Computed values

r²SCAN gives LaCo2B2 (space group I4/mmm) a formation energy of -0.4 eV per atom. r²SCAN+U gives CoPd2F6 (space group P42/mnm) a cell volume per atom of 13 Å³/atom. r²SCAN+U+rVV10 gives monoclinic RbVWBr6 (space group P2_1/m) a cell volume per atom of 31 Å³/atom. r²SCAN gives cubic La4Mn3O12 (space group Im-3m) a cell volume per atom of 12 Å³/atom. r²SCAN predicts that hexagonal Ti6Sn5 has a formation energy of -0.4 eV per atom. r²SCAN+rVV10 gives rhombohedral CrTiO3 (space group R32) a magnetic moment of 0.4 μB/atom. r²SCAN+rVV10 predicts that α-TcCl3 has a cell volume per atom of 25 Å³/atom. In experiments on it, the volume is 24.70 Å³/atom (140 K, diffraction). r²SCAN+rVV10 predicts that monoclinic ordered ZrBr1.5Cl0.5 (space group Cm) has a cell volume per atom of 25 Å³/atom. r²SCAN predicts that LiSrTaO4 (space group P4/nmm) has a cell volume per atom of 13 Å³/atom. an optimally tuned hybrid (PBE-based, with a spin-orbit correction) predicts that tetragonal AgBS2 (space group I-42d) has a theoretical energy difference ΔE_g between the smallest direct and fundamental band gaps using the optimally tuned (OT) hybrid of 0.15 eV. HSEsol gives rhombohedral K3Ag3As2 (space group R-3m) a cell volume per atom of 27 Å³/atom. As measured, it has a volume of 27.64 Å³/atom (diffraction). r²SCAN predicts that tetragonal Yb3Ga4Al5 (space group P4/mmm) has a magnetic moment of 0.0 μB/atom.